First-principles data

According to PBEsol, Li4TiCO6 [C2] (-2% biaxial strain in the (001) plane) has an average volume per atom of 9.8 Å^3/atom.
According to PBEsol, CaCu5-type LaNi5 [P6/mmm] (+1.6% biaxial strain in the (0001) plane) has an average volume per atom of 14.0 Å^3/atom. Experimentally, unstrained LaNi5 (P6/mmm) has a volume of 14.46 Å³/atom (diffraction).
At the PBEsol level, tetragonal KMgP [P4/nmm, no. 129] (biaxially strained by -3% in the (110) plane) shows an average volume per atom of 23.4 Å^3/atom.
At the rSCAN level, AuCu3-type ScIn3 [Pm-3m] shows an average volume per atom of 22.5 Å^3/atom. Experimentally, it has a volume of 22.18 Å³/atom (diffraction).
At the PBEsol level, rhombohedral Co3Pd [R-3m, no. 166] (biaxially strained by -2% in the (0001) plane) shows an average volume per atom of 11.3 Å^3/atom.
At the EAM (force field) level, orthorhombic W2NiPt [Pmm2, no. 25] shows an average volume per atom of 15.4 Å^3/atom.
According to LDA, rhombohedral Li7TaO6 [R3, no. 146] (ε_[0001] = +4.5%, uniaxial) has an average volume per atom of 8.9 Å^3/atom.
According to SevenNet-0 (machine-learned potential), monoclinic Sc3InN4 [C2/m, no. 12] (biaxially strained by +2% in the (001) plane) has an average volume per atom of 12.0 Å^3/atom.
According to PET-MAD-S 1.6 (machine-learned potential), tetragonal CdZn4Se5 [I-4m2, no. 119] (biaxially strained by -1.2% in the (001) plane) has an average volume per atom of 23.6 Å^3/atom.
According to PBEsol, Ta3Mo5 [Pmmm] (-3% biaxial strain in the (010) plane) has an average volume per atom of 15.6 Å^3/atom.
At the SevenNet-0 (machine-learned potential) level, cubic Tl2SiF6 [Fm-3m, no. 225] shows an average volume per atom of 18.0 Å^3/atom.
At the PET-MAD-S 1.6 (machine-learned potential) level, tetragonal KAgO [I4/mmm, no. 139] shows an average volume per atom of 22.0 Å^3/atom. When it is measured, the volume is 22.40 Å³/atom (diffraction).
According to SevenNet-l3i5 (machine-learned potential), tetragonal Ca2AlTaO6 [I4/m, no. 87] (ε_[100] = -2%, uniaxial) has an average volume per atom of 11.3 Å^3/atom.
At the r2SCAN level, rhombohedral MgCdGeSiO6 [R3, no. 146] shows an average volume per atom of 10.1 Å^3/atom.
At the PET-OMAD-S (machine-learned potential) level, monoclinic Sn2ZrGeS4Se4 [C2, no. 5] shows an average volume per atom of 28.2 Å^3/atom.
At the PBE level, hexagonal BiPd [P6_3/mmc, no. 194] shows an average volume per atom of 23.2 Å^3/atom. In experiments on it, the volume is 22.04 Å³/atom (diffraction).